Calculated properties

Compound; Symmetry; Case; Theory; Result; expt.
CuLu3Sb2Te2; P-4m2, tetragonal; -; DFT-HSE06; "computed smallest valence-to-conduction band gap at the same k-point 1.911 eV; directionally averaged hole effective mass (harmonic mean) 0.898 m0"; -
antifluorite lithia; -; -; DFT-HSE06; computed smallest valence-to-conduction band gap at the same k-point 7.161 eV; -
BaSrO4; Cmmm; -1% biaxial strain in the (100) plane; BEEF-vdW; computed smallest valence-to-conduction band gap at the same k-point 2.975 eV; -
wurtzite magnesium selenide; -; -; SOGGA11; computed smallest valence-to-conduction band gap at the same k-point 3.052 eV; MgSe (zinc blende, F-43m): band gap = 4.05 eV (300 K)
Ga2InB2P5; Cm, monoclinic; -; DFT-HSE06; "computed smallest valence-to-conduction band gap at the same k-point 0.871 eV; directionally averaged hole effective mass (harmonic mean) 0.381 m0"; -
LaLu3N2Se2F2; Cm, monoclinic; (010) in-plane biaxial strain of -1%; DFT-HSE06; computed smallest valence-to-conduction band gap at the same k-point 2.869 eV; -
GaAl3N2P2; Pm, monoclinic; +3% uniaxial strain parallel to [001]; GW (G0W0 from HSE06); computed smallest valence-to-conduction band gap at the same k-point 2.038 eV; -
SnSi5; Imm2, orthorhombic; at the lattice parameters of GeSi5; DFT-HSE06; computed smallest valence-to-conduction band gap at the same k-point 0.926 eV; -
MgPb2Se3; P-3m1, trigonal; (0001) in-plane biaxial strain of +1.2%; B3LYP; computed smallest valence-to-conduction band gap at the same k-point 1.480 eV; -
Cs2CdZnF6; Fm-3m, cubic; -; evGW0@r²SCAN; computed smallest valence-to-conduction band gap at the same k-point 7.280 eV; -
NaLuRuH6; F-43m, cubic; +6.75% shear deformation between [110] and [001]; DFT-HSE06; computed smallest valence-to-conduction band gap at the same k-point 4.050 eV; -
MgCd2S3; Immm, orthorhombic; -; DFT-HSE06; computed smallest valence-to-conduction band gap at the same k-point 1.698 eV; -
Li2HgGeS2Se2; C2; -; DD-PBE0; computed smallest valence-to-conduction band gap at the same k-point 2.400 eV; -
spinel cadmium indate; Fd-3m, cubic; (111) in-plane biaxial strain of -1.2%; DD-RSH-CAM; computed smallest valence-to-conduction band gap at the same k-point 3.830 eV; -
InGeS3; C2/m, monoclinic; (001) in-plane biaxial strain of -2%; HISS; computed smallest valence-to-conduction band gap at the same k-point 2.445 eV; -
K4Na2PAs; P-6m2, hexagonal; at the lattice parameters of K4Na2PSb; HISS; computed smallest valence-to-conduction band gap at the same k-point 0.914 eV; -
CdZn5Se3Te3; P3m1, trigonal; -; DFT-HSE06; computed smallest valence-to-conduction band gap at the same k-point 1.004 eV; -
MgTaRuIr; F-43m, cubic; -; HSEsol; "computed smallest valence-to-conduction band gap at the same k-point 0.360 eV; directionally averaged hole effective mass (harmonic mean) 0.074 m0"; -
InGa6P7; I-4m2, tetragonal; -; DFT-HSE06; computed smallest valence-to-conduction band gap at the same k-point 2.197 eV; -
InAl2GaBAs5; Cm, monoclinic; -; DFT-PBEsol; computed smallest valence-to-conduction band gap at the same k-point 0.502 eV; -
ScAlTa2O8; Cmmm, orthorhombic; -; r²SCAN+rVV10; computed smallest valence-to-conduction band gap at the same k-point 2.840 eV; -
LaYTl2S4; P2/m, monoclinic; +2.4% (001) biaxial strain, out-of-plane dimension fixed; DSH; computed smallest valence-to-conduction band gap at the same k-point 3.099 eV; -
Tl2SnZn2Te4; C2/m, monoclinic; -; DFT-PBEsol; computed smallest valence-to-conduction band gap at the same k-point 0.667 eV; -
silver aluminium sulfide (AgAlS2); P-4m2, tetragonal; 0.5 GPa; DFT-PBEsol; computed smallest valence-to-conduction band gap at the same k-point 1.453 eV; AgAlS2 (I-42d) at ambient pressure: band gap = 3.13 eV (single crystal, room-temperature gap)